Ag₂InSnSb₂ (space group R3m) (-2.25% uniaxial strain along [0001], other dimensions held) was studied in r2SCAN (remark: without LO-TO splitting), where its highest zone-center phonon frequency equals 146 cm⁻¹.

Experiment gives HfO2 (P21/c) at ambient pressure a highest zone-centre phonon of 773 cm⁻¹ (Raman scattering). tetragonal HfO₂ (at 5 GPa) was studied in r2SCAN (remark: without LO-TO splitting), where its highest zone-center phonon frequency equals 702 cm⁻¹.

NiCuAl (space group Imma) was studied in r2SCAN (remark: without LO-TO splitting), where its highest zone-center phonon frequency equals 571 cm⁻¹.

Ti2HfZn (space group I4/mmm) was studied in PET-OMat-S (machine-learned potential) (remark: without LO-TO splitting), where its highest zone-center phonon frequency equals 252 cm⁻¹.